Computed values

* B2 YRh (space group No. 221), -2.25% uniaxial strain along [001], other dimensions held: DFT (LDA) (remark: without LO-TO splitting) highest phonon wavenumber at q = 0 (without LO–TO splitting) 160 cm-1
* fluorite-type cobalt disilicide (space group No. 225), at 6 GPa: SCAN (remark: without LO-TO splitting) highest phonon wavenumber at q = 0 (without LO–TO splitting) 366 cm-1
* rutile titanium dioxide (space group No. 136): DFT (PBEsol) (remark: without LO-TO splitting) highest phonon wavenumber at q = 0 (without LO–TO splitting) 797 cm-1; vs lab value: highest zone-centre phonon = 826 cm⁻¹ (rutile, B2g, highest Raman-active mode)
* molybdenum diselenide, ultrathin sheet, +3% biaxial strain in its plane: DFT (PBE) (remark: without LO-TO splitting) highest phonon wavenumber at q = 0 (without LO–TO splitting) 333 cm-1
* Cd3 H4 O5 (space group No. 164): PBEsol+D3 (remark: without LO-TO splitting) highest phonon wavenumber at q = 0 (without LO–TO splitting) 3597 cm-1
* α-germanium telluride (space group No. 160), +1.6% biaxial strain in the (11-20) plane, other dimensions held: DFT (PBEsol) (remark: without LO-TO splitting) highest phonon wavenumber at q = 0 (without LO–TO splitting) 129 cm-1; vs lab value: unstrained GeTe (rhombohedral, R3m): highest zone-centre phonon = 122 cm⁻¹ (A1 mode, Raman)
* Ge1 Se6 Sr1 Te1 (space group No. 149): SevenNet-0 (machine-learned potential) (remark: without LO-TO splitting) highest phonon wavenumber at q = 0 (without LO–TO splitting) 222 cm-1
* As1 F1 Sr2 (space group No. 123), -3% biaxial strain in the (001) plane: DFT (PBEsol) (remark: without LO-TO splitting) highest phonon wavenumber at q = 0 (without LO–TO splitting) 303 cm-1
* rhombohedral bismuth (space group No. 166): DFT (PBEsol) (remark: without LO-TO splitting) highest phonon wavenumber at q = 0 (without LO–TO splitting) 98 cm-1; vs lab value: highest zone-centre phonon = 90 cm⁻¹ (rhombohedral, single crystal, 300 K, Raman scattering)
* nickel oxide (space group No. 131), +2% uniaxial strain along [100], other dimensions held: DFT (LDA) (remark: without LO-TO splitting) highest phonon wavenumber at q = 0 (without LO–TO splitting) 681 cm-1; vs lab value: unstrained NiO (R-3m): highest zone-centre phonon = 398.6 cm⁻¹ (295 K, infrared reflectivity)
* Mo4 N3 (space group No. 139): PET-OMat-S (machine-learned potential) (remark: without LO-TO splitting) highest phonon wavenumber at q = 0 (without LO–TO splitting) 575 cm-1
* PdCdIn8 (space group C222): SevenNet-l3i5 (machine-learned potential) (remark: without LO-TO splitting) highest phonon wavenumber at q = 0 (without LO–TO splitting) 141 cm-1